- NaCl-type ScP: DFT-PBEsol average volume per atom 18.1 Å³/atom [observed: volume = 18.74 Å³/atom (diffraction)]
- TaW3Ag [Cm], at 5 GPa: SevenNet-l3i5 (machine-learned potential) average volume per atom 16.5 Å³/atom
- HfWNbN3 [Imm2], at 16 GPa: DFT-PBEsol average volume per atom 10.2 Å³/atom
- MgNaAs [P4/nmm]: revPBE+D3(BJ) average volume per atom 21.6 Å³/atom [observed: volume = 23.18 Å³/atom (diffraction)]
- LiYS₂O₈ [Amm2], at 5 GPa: PET-OMat-S+D3(BJ) (machine-learned potential) average volume per atom 11.1 Å³/atom
- NbP [I41md], -2% biaxial strain in the (001) plane: MACE-MPA-0 (machine-learned potential) average volume per atom 15.2 Å³/atom
- Cd2Ge2SSeTe2 [Pmm2]: DFT-r2SCAN average volume per atom 26.1 Å³/atom
- FePbBO₄ [Pnma]: PBE+U average volume per atom 13.2 Å³/atom [observed: volume = 12.43 Å³/atom (diffraction)]
- SiO₂ [I4₁/amd], -0.8% uniaxial strain along [100]: SevenNet-0+D3(BJ) (machine-learned potential) average volume per atom 8.5 Å³/atom [observed: unstrained SiO2 (P3121): volume = 12.62 Å³/atom (diffraction)]
- willemite-II Si₃N₄, at 1.5 GPa: GFN1-xTB (tight binding) average volume per atom 10.4 Å³/atom [observed: Si3N4 (P63/m) at ambient pressure: volume = 10.40 Å³/atom (295 K, diffraction)]
- VSi₃C₄ [P3m1]: rev-vdW-DF2 average volume per atom 10.7 Å³/atom
- ahrensite (Fe₂SiO₄): SevenNet-l3i5 (machine-learned potential) average volume per atom 10.3 Å³/atom [observed: volume = 9.98 Å³/atom (293 K, diffraction)]